Ni4GeSi3 (Pm) / PBEsol / atomic volume 12.1 Å^3/atom
TaGa3 (I4/mmm) / PBE / atomic volume 16.1 Å^3/atom; vs measured: volume 16.05 Å³/atom (diffraction)
orthorhombic NiPdPtCo (No. 47) / PBEsol / atomic volume 12.8 Å^3/atom
rhombohedral AlGaInScO<sub>6</sub> (No. 146), 2 + 2 superlattice / SevenNet-0 (machine-learned potential) / atomic volume 10.8 Å^3/atom
MgZnSn2Se4 (Pm), 1 + 1 superlattice / PBEsol / atomic volume 26.6 Å^3/atom
monoclinic ZrHfCN (No. 12), 1 + 1 superlattice / PET-MAD-S 1.6 (machine-learned potential) / atomic volume 12.4 Å^3/atom
orthorhombic ordered NbAs<sub>0.5</sub>P<sub>0.5</sub> (No. 44) / rSCAN / atomic volume 16.7 Å^3/atom
ZrSnSSe3 (P3m1), 2 + 2 superlattice / LDA / atomic volume 23.5 Å^3/atom
tetragonal ZnGeAsP (No. 81), 2 + 2 superlattice / r2SCAN / atomic volume 21.2 Å^3/atom
tetragonal ordered AlSb<sub>0.5</sub>As<sub>0.5</sub> (No. 115), 2 + 2 superlattice / PBEsol / atomic volume 26.0 Å^3/atom
monoclinic ordered Cd<sub>0.75</sub>Zn<sub>0.25</sub>S<sub>0.5</sub>Te<sub>0.25</sub>Se<sub>0.25</sub> (No. 6), 1 + 1 superlattice / PBE / atomic volume 27.8 Å^3/atom
orthorhombic ZrHfN (No. 65), 1 + 1 superlattice / SevenNet-l3i5 (machine-learned potential) / atomic volume 16.0 Å^3/atom
orthorhombic ordered Mg<sub>0.5</sub>Cd<sub>0.5</sub>GeAs<sub>2</sub> (No. 17), 2 + 2 superlattice / r2SCAN / atomic volume 25.0 Å^3/atom
cubic platinum (No. 225) / PBE / atomic volume 15.6 Å^3/atom; vs measured: volume 15.09 Å³/atom (diffraction)
monoclinic ZnAgCo<sub>2</sub> (No. 12) / PET-OMat-S (machine-learned potential) / atomic volume 13.4 Å^3/atom
tetragonal yttrium niobate (No. 119) / SevenNet-0 (machine-learned potential) / atomic volume 15.3 Å^3/atom; vs measured: YNbO4 (C2/c): volume 12.36 Å³/atom (diffraction)
YAlN2 (P3m1) / PET-MAD-S 1.6 (machine-learned potential) / atomic volume 14.3 Å^3/atom
trigonal ordered In<sub>0.75</sub>Ga<sub>0.25</sub>Te<sub>0.5</sub>Se<sub>0.25</sub>S<sub>0.25</sub> (No. 156), 1 + 1 superlattice / MACE-MPA-0+D3(BJ) (machine-learned potential) / atomic volume 30.4 Å^3/atom
tetragonal ordered Sr<sub>0.5</sub>Ba<sub>0.5</sub>HfO<sub>3</sub> (No. 123) / PBEsol / atomic volume 14.1 Å^3/atom
monoclinic Ni<sub>2</sub>CoFeMn (No. 7), 2 + 2 superlattice / PBE / atomic volume 11.6 Å^3/atom
orthorhombic ordered Al<sub>0.5</sub>Ga<sub>0.5</sub>N (No. 26), 1 + 1 superlattice / PBE / atomic volume 11.2 Å^3/atom
trigonal Sc<sub>2</sub>YN<sub>3</sub> (No. 164) / PBE / atomic volume 12.5 Å^3/atom
trigonal ordered WS<sub>0.5</sub>Se<sub>1.5</sub> (No. 164) / rVV10 / atomic volume 20.7 Å^3/atom
N-phase sodium niobate / PET-OMAD-S (machine-learned potential) / atomic volume 12.0 Å^3/atom; vs measured: volume 11.93 Å³/atom (84 K, diffraction)